Simulation summary

1. RhCo2Pt (space group I-4m2), (100) surface, 7.4 Å film: optB88-vdW calculated E_gap 0.00 eV
2. A15 Nb3Al (space group Pm-3n), Ag substituting for Al, 1 in 8: HSE06 ΔE_sub 1.56 eV
3. ScTa2Ga4 (space group I4/mmm), (101) surface, 12.6 Å film: r²SCAN mean NN distance 2.682 Å, distance between the top and bottom atomic planes of the slab 10.97 Å, minimum interatomic distance 2.618 Å
4. monoclinic Be2Sn2P3As (space group C2, no. 5), Si replacing Sn, 1/12 substitution: HSE06 ΔE_sub -0.30 eV
5. tetragonal YLF (space group I4_1/a, no. 88), (001) facet, 13.3 Å thick: HSE06 calculated lowest direct bandgap 9.089 eV [measured: bulk LiYF4 (I41/a): band gap = 10.48 eV]
6. zinc-blende gallium arsenide (space group F-43m, no. 216), Ru replacing Ga, 1/16 substitution: HSE06 calculated largest spacing between adjacent energy levels near the Fermi level 0.735 eV, calculated occupied-unoccupied gap 0.000 eV, cell spin magnetic moment 1 μ_B, largest local spin magnetic moment μ_spin 0.690 μ_B [measured: undoped GaAs (zincblende, F-43m): band gap = 1.42 eV (300 K, spectroscopic ellipsometry)]
7. CaMg6Y (space group P4/mmm), neutral Y-on-Mg antisite (site 2 of 2), 32-atom cell: HSE06 average DOS within approximately ±0.4 eV of the Fermi level 0.561 states/eV per atom
8. rhombohedral GdCuO2 (space group R-3m, no. 166), (11-20) facet, 7.2 Å thick: PBEsol ionisation energy 3.80 eV
9. Y6PAs5 (space group C2/m), Zr substituting for Y (site 1 of 2), 1 in 18: r²SCAN a 7.073 Å, unit cell dimension b 12.26 Å, unit-cell edge length c 7.073 Å, ⟨d_NN⟩ (dopant site, 6-fold coordination) 2.802 Å, ΔV/V (per-atom volumes) -1.259 %
10. K2NiF4-type dicalcium silicate (space group I4/mmm, no. 139), (100) facet, 5.3 Å thick: r²SCAN ionisation energy 4.04 eV
11. monoclinic nickel metavanadate (space group C2/c, no. 15), (001) facet, 5.3 Å thick: PBEsol largest local spin magnetic moment μ_spin 1.453 μ_B
12. tetragonal Au8Cu (space group I4/mmm, no. 139), neutral Cu on the Au site (next to 10 Au and 2 Cu), Cu-rich environment, 27 atoms per supercell: r2SCAN+D3(BJ) energy of formation 0.01 eV
13. cubic Ni3Sb (space group Pm-3n, no. 223), neutral Sb monovacancy, 32-atom supercell: r²SCAN (remark: doubtful: the average over energy may be far from the value at the Fermi level itself, and can even change the other way) average DOS within approximately ±0.4 eV of the Fermi level 1.330 states/eV per atom
14. trigonal U2AsN2 (space group P-3m1, no. 164), Si replacing As, 16.7% Si doping: HSE06 cell spin magnetic moment 17 μ_B, largest local spin magnetic moment μ_spin 1.317 μ_B
15. rhombohedral Sc4Ir3Ag (space group R-3m, no. 166), neutral Ag on the Ir site (14-fold site), pure-element reservoirs, 32-atom supercell: r2SCAN+SOC (remark: doubtful: it includes the strain energy of another functional's geometry) energy of formation 1.60 eV
16. tetragonal K2HgSnSe4 (space group I-42m, no. 121): LAK calculated E_gap 2.24 eV [measured: K2HgSnSe4 (tetragonal): band gap = 2.01 eV]
17. Rh5CuAl4 (space group P4/mmm): PBEsol enthalpy of formation -0.88 eV/atom
18. AcFBrI, S replacing F in a sheet, 1/9 substitution: r²SCAN cell spin magnetic moment 1 μ_B, largest local spin magnetic moment μ_spin 0.554 μ_B
19. orthorhombic Sr2In4O7N (space group Pma2, no. 28), middle dopant–dopant configuration: r2SCANh (remark: doubtful: a label or description may not fit the structure that was computed) calculated largest spacing between adjacent energy levels near the Fermi level 1.501 eV, calculated occupied-unoccupied gap 1.501 eV
20. nickel selenide, (110) thin film, ca. 9 Å thick: HSE06 WF 4.89 eV
21. orthorhombic La2ScRh4Si3 (space group C222, no. 21), Ag replacing Rh (site 2 of 3), 1/12 substitution: PBEsol ΔE_sub 2.04 eV
22. wurtzite CdTe (space group P63mc): Stillinger-Weber (force field) bulk modulus K 43 GPa [measured: CdTe (zincblende, F-43m): bulk modulus = 42 GPa]
23. rhombohedral MgNi2AsO6 (space group R3, no. 146), Te replacing As, 1/4 substitution: HSE06 (remark: doubtful: the cell isn't fully relaxed) average DOS within approximately ±0.4 eV of the Fermi level 0.001 states/eV per atom, cell spin magnetic moment 13 μ_B, largest local spin magnetic moment μ_spin 1.729 μ_B
24. CaZr5N6, (010) thin film, ~15 Å slab cut parallel to the {110} planes of the cubic parent structure: PBEsol WF 2.89 eV